According to PBEsol, NiCuAl2 (P4/mmm) has a density of states within about 0.2 eV of the Fermi level of 0.239 states/eV per atom and a mean Fermi velocity of 8.929 10⁵ m/s.

According to LDA, GeSb2Se2Te2 (R3m) has a volume of 26.9 Å³/atom.

According to PBEsol, a (110)-oriented NaTlGeF6 surface (F-43m) (11.7 Å thick film) has a mean distance to the nearest neighbour of 1.969 Å, a distance between the film's outermost nuclei of 11.41 Å and a shortest distance between two atoms of 1.798 Å.

At the PBE+D4 level, a neutral Ga vacancy (site 4 of 5) in Ga5AlN6 (Cm) (36-atom cell) shows a net spin moment of the cell of 3 μB and a largest spin moment on one atom of 0.696 μB.

At the PBE level, FeB4 (Pnnm) shows a volume of 7.2 Å³/atom. In experiments on FeB4 (Pnnm), the volume is 7.28 Å³/atom (diffraction).

At the PBEsol level, a two-dimensional structure of Bi2Sb4Te5Se4 shows a formation energy of -0.18 eV/atom.

According to PBEsol, a (100)-oriented MnP-type WP surface (5.8 Å thick film) has a density of states within about 0.2 eV of the Fermi level of 0.568 states/eV per atom.

At the HSE03 level, ZnCdP4 (F222) (remark: doubtful: it includes the strain energy of another functional's geometry) shows an energy of mixing from CdP2 and ZnP2 in the I4122 structure of -1.763 meV/atom.

At the r²SCAN level, the (100) surface of InAgTe2 (P-421m) (14.7 Å film) shows an electron affinity of 4.23 eV.

According to r²SCAN, a (110)-oriented BaZnF4 surface (Cmc21) (4.0 Å thick film) (remark: doubtful: it includes the strain energy of another functional's geometry) has a surface energy of 0.53 J/m2.

At the GFN1-xTB (tight binding) level, carbon-site nitrogen in Si3CGe2 (P3m1) (biaxially strained by +2.25% in the ordered crystal's own (0001) plane, 1 out of 4) shows a density of states within about 0.4 eV of the Fermi level of 0.155 states/eV per atom.

According to PBEsol, a (10-10)-oriented ZrN surface (P63/mmc) (5.5 Å thick film) has a density of states within about 0.2 eV of the Fermi level of 0.467 states/eV per atom.